Computed values

Calculations on an isolated sheet of In₂SSe (P3̄m1) (2L) with PBE+D3(BJ) yield a cleavage energy E_cl of 0.29 J m⁻².

Calculations on dibismuth tritelluride (R3̄m) with DFT-HSE06 yield a calculated band gap of 0.57 eV. As measured, Bi2Te3 (R-3m) has a band gap of 0.17 eV (rhombohedral tetradymite).

Calculations on a neutral antimony antisite on the arsenic site (site 1 of 2) in As₂BiMg₆Sb (C2) (30-atom host supercell, chemical potentials taken from the elemental phases) with DFT-r2SCAN (remark: doubtful: it includes the strain energy of another functional's geometry) yield a formation enthalpy of 0.64 eV.

Calculations on a sheet of Janus PtSSe (P3m1) (2 layers) with PBE+D3(BJ) (remark: doubtful) yield an ionisation energy of 5.70 eV.

With MACE-MPA-0 (machine-learned potential), we obtain for the (010) facet of BiGe₂SbTe₅ (Cm) (6.1 Å thick film) a surface energy γ of 0.08 J m⁻².

Calculations on a neutral vacancy on the titanium sublattice (site 1 of 3) in O₈Ti₃V (Pm) (24-atom host supercell) with DFT-PBE yield an average outward relaxation of the first-neighbor shell around the defect of 0.313 Å and a maximum atomic displacement in the host lattice of 0.888 Å.

Calculations on the (101̄0) facet of wurtzite aluminium nitride (13.6 Å thick film) with DFT-r2SCAN yield an EA of 2.57 eV. Measurements on AlN (P63mc) find an electron affinity of 1.9 eV.

With optB88-vdW, we obtain for Sn5PbCd2Se2Te6 (Fmmm) (remark: doubtful: it includes the strain energy of another functional's geometry) a formation energy from the elements of -0.34 eV atom⁻¹.